Curie-Weiss temperature, by material and method

Sr2YRuO6 (P21/c)
- calculated, r²SCAN: -199 K
- lab: -292 K

Ba2MnUO6 (Fm-3m)
- calculated, r²SCAN+U fit to orders: 56 K
- calculated, r²SCAN+U: 56 K
- lab: -5 K ((NH4)3FeF6 type, fit from 77 to 1200 K, magnetic susceptibility)

NiMnF6 (R-3)
- calculated, r²SCAN+U: 60 K
- calculated, r²SCAN+U fit to orders: 60 K
- lab: 44 K (LiSbF6 type)

Rb2MnF5 (P4/mmm)
- calculated, r²SCAN+U fit to orders: -170 K
- calculated, r²SCAN+U: -174 K
- lab: -400 K (magnetic susceptibility)

melilite-type Gd2Be2GeO7
- calculated, r²SCAN: -4.8 K
- lab: -3.05 K (from a fit between 20 and 300 K, by magnetic susceptibility, on a powder)

CoBr2·2H2O (C2/m)
- calculated, r²SCAN+U+rVV10: 5.9 K
- lab: 0 K

NaNiF3 (Pnma)
- calculated, r²SCAN+U fit to orders: -155 K
- calculated, r²SCAN+U: -155 K
- lab: -280 K (orthorhombic)

clinopyroxene CoGeO3
- calculated, r²SCAN+U: 18 K
- lab: -14 K (monoclinic)